First-principles data

When the (11-20) surface of GaAl3N4 (space group P3m1) (7.8 Å film) is calculated with revPBE, the calculated band gap is 2.56 eV. Measurements on Al0.75Ga0.25N (alloy, wurtzite, P63mc) find a band gap of 5.25 eV (film, 300 K, deep-UV photoluminescence). When Sc2GaAl3N6 (space group Cm, no. 8) is calculated with DFT-PBEsol, the longitudinal speed of sound in a polycrystal is 8.398 km/s, the transverse speed of sound in a polycrystal is 4.302 km/s and the elastic Debye temperature is 629.4 K. We ran PBE+D3(BJ) on a two-dimensional structure of MoSeTe (space group Pmn21, no. 31) (3-layer) (remark: doubtful) and found that its work function is 4.31 eV. When BiVS4 (space group P-6m2, no. 187) is calculated with PBE+D3(BJ), the density of states within about 0.4 eV of the Fermi level is 0.676 states/eV per atom, the spin polarisation near the Fermi level is -10.03 % and the largest spin moment on one atom is 0.857 μB. We ran DFT-PBEsol on the (100) MgPb surface (space group C2/m, no. 12) (5.5 Å thick) and found that its surface energy is 0.46 J/m2. When Ca3Ag3AsP2 (space group P-6, no. 174) is calculated with PBE+D3(BJ) (remark: doubtful: it includes the strain energy of another functional's geometry), the energy of mixing from CaAgAs and CaAgP in the P-62m structure is 3.734 meV/atom. When ordered Sn0.375Si0.25Ge0.375 (space group Cm, no. 8) is calculated with DFT-PBEsol (remark: doubtful: it includes the strain energy of another functional's geometry), the energy of mixing from Sn3Ge5 and Sn3Si5 in the Cm structure is 0.129 meV/atom. When ZnCd3Ge2Si2O12 (space group P1, no. 1) is calculated with mBJ, the mean electron mass is 0.34 m_e. When MgAg2Al (space group Fm-3m, no. 225) is calculated with DFT-PBE, the volume is 17.3 Å³/atom. We ran DFT-PBEsol on CSi5 (space group C2/m, no. 12) and found that its density of states within about 0.4 eV of the Fermi level is 0.094 states/eV per atom. We ran hybrid DFT (HSE06) on HfZrTiGeO8 (space group P222, no. 16) and found that its calculated band gap is 4.58 eV. We ran DFT (LDA) on the (001) surface of beta-FeB (space group Pnma) (4.0 Å film) and found that its density of states within about 0.2 eV of the Fermi level is 0.536 states/eV per atom, its spin polarisation near the Fermi level is -38.32 % and its largest spin moment on one atom is 2.249 μB.